Simulation summary

crystal; symmetry; system; theory; remark; result; expt.
HfGe5N8; I-4; -; PBEsol; -; "direction-averaged optical dielectric constant 6.259; directionally averaged long-wavelength refractive index 2.502"; -
AlGa4InNAs5; Cm; -; PET-OMat-S (machine-learned potential); -; ΔHf -0.27 eV/atom; -
tetragonal BaO2; I4/mmm; -; r²SCAN; -; "lattice constant a 3.810 Å; D_calc 5.648 g cm⁻³; average nearest-neighbor distance 1.883 Å; maximum first-shell Ba–neighbour separation r_max 2.794 Å"; a = 3.811, c = 6.822 Å (diffraction), density 5.43 g/cm³ (tetragonal)
Cs2Ag2TiS4; C222; -; r²SCAN; without LO-TO splitting; highest optical phonon frequency at Γ 409 1/cm; -
Zn4S3Se; I4/mmm; -; PBEsol; -; minimum optical phonon frequency ω_min at the Γ point (imaginary modes negative) 41.67 1/cm; -
MoBr3; C2/m; -; rVV10; -; magnetic moment per atom 0.00 μB per atom; -
Ir2YGeP; I4mm; -; PBEsol; without LO-TO splitting; highest optical phonon frequency at Γ 433 1/cm; -
In5PAs2Sb2; Imm2; -; PBEsol; -; ΔHf -0.13 eV/atom; -
SrLiAs; P6_3/mmc; -; DD-RSH-CAM; -; "theoretical minimum direct band gap 1.961 eV; median optical transition energy 4.293 eV"; -
MnBa2TeO6; Fm-3m; -1.5% biaxial strain in the (001) plane; r²SCAN; not the ground state; mean atomic volume 13.7 Å³/atom; unstrained MnBa2TeO6 (Fm-3m): volume 13.84 Å³/atom (100 K, diffraction)
Na2TiCrS4; P2/m; -; r²SCAN; -; "spin polarization ratio near the Fermi energy 99.83 %; maximum atom-resolved spin moment 3.033 μB"; -
V3NbTa2C3; P3m1; -; PET-OMat-S (machine-learned potential); without LO-TO splitting; highest optical phonon frequency at Γ 624 1/cm; -